When MgTe [I41md] is calculated with r2SCAN+rVV10, the theoretical VBM–CBM gap is 1.58 eV. In experiments on MgTe (phase not stated), the band gap is 3.49 eV.
When orthorhombic germanium(II) sulfide [No. 62] is calculated with r2SCAN meta-GGA, the average volume per atom is 22.1 Å³/atom. Experimentally, GeS (Pnma) has a volume of 20.48 Å³/atom (diffraction).
When Li2MnF3 [P4/mmm] is calculated with HSE06 hybrid DFT, the maximum on-site magnetic moment is 4.34 Bohr magnetons, the J$_s$ is 0.00 T and the energy of the lowest non-ferromagnetic order relative to the ferromagnetic state is -94 meV per magnetic atom.
We ran r2SCAN+rVV10 on the zirconium ruthenium fluoride ZrRuF$_8$ [No. 10] and found that its net magnetization is 0.00 μB per atom.
When Cu$_2$IrRe$_2$RhS$_8$ [No. 121] is calculated with HSE06 hybrid DFT, the E is 164 GPa, the shear modulus G is 63 GPa and the B is 136 GPa.
When Fe$_4$Ru$_3$Ga intermetallic [No. 166] is calculated with r2SCAN meta-GGA, the ΔH$_f$ is -0.07 eV per atom.
When the (0001) facet of La$_2$Th$_3$ intermetallic [No. 166] is calculated with r2SCAN+rVV10, the surface energy is 0.79 J m⁻².
When the barium indium zirconium selenide BaIn$_2$ZrSe$_6$ [No. 2] is calculated with r2SCAN meta-GGA, the ΔH$_f$ is -1.30 eV per atom.